Calculated properties

V4Zn5 (No. 139), +0.8% biaxial strain in the (001) plane by DFT (LDA) -> atomic volume 12.8 Å^3/atom; vs lab value: unstrained V4Zn5 (I4/mmm): volume = 14.22 Å³/atom (diffraction)
AlB2-type B2Ta (No. 191) by DFT (LDA) -> atomic volume 8.9 Å^3/atom; vs lab value: volume = 8.93 Å³/atom (diffraction)
AsInS2 (No. 187) by DFT-PBE -> atomic volume 23.9 Å^3/atom
ordered In0.25Ga0.75As (No. 8), -0.8% biaxial strain in the (100) plane by PBE+D3(BJ) -> atomic volume 24.5 Å^3/atom
Hf2La2O7 (No. 36) by SevenNet-l3i5 (machine-learned potential) -> atomic volume 14.8 Å^3/atom
Ag2S (No. 63), -2.4% biaxial strain in the (100) plane by MACE-MPA-0 (machine-learned potential) (remark: doubtful: it relaxed to a cell whose proportions differ from the given one's by over 8%) -> atomic volume 22.3 Å^3/atom; vs lab value: unstrained Ag2S (P21/c): volume = 18.90 Å³/atom (diffraction)
ordered Sn0.4Ge0.2Si0.4 (No. 44), +1.2% uniaxial strain along [100] by PET-OMAD-S (machine-learned potential) -> atomic volume 26.0 Å^3/atom
ordered Sn0.5Ge0.25Si0.25 (No. 156) by PBE+SOC -> atomic volume 29.4 Å^3/atom
HgS (No. 186) by DFT-r2SCAN -> atomic volume 26.2 Å^3/atom; vs lab value: HgS (F-43m): volume = 25.05 Å³/atom (diffraction)
O8SiSnZn4 (No. 82) by DFT-r2SCAN -> atomic volume 12.3 Å^3/atom
HfTe2 (No. 205) by DFT-r2SCAN -> atomic volume 29.8 Å^3/atom
Cd4MgO8Zn3 (No. 6), +2.4% uniaxial strain along [001] by DFT (LDA) -> atomic volume 13.3 Å^3/atom
LuO3Y (No. 156), -1% uniaxial strain along [11-20] by DFT-PBEsol -> atomic volume 12.8 Å^3/atom
Co10Fe3Ni (No. 156) by EAM (force field) -> atomic volume 11.2 Å^3/atom
AlGa2O6Sc (No. 146), -0.75% biaxial strain in the (0001) plane by MACE-MPA-0 (machine-learned potential) -> atomic volume 10.0 Å^3/atom
Al2GaP3 (No. 44) by optB88-vdW -> atomic volume 20.9 Å^3/atom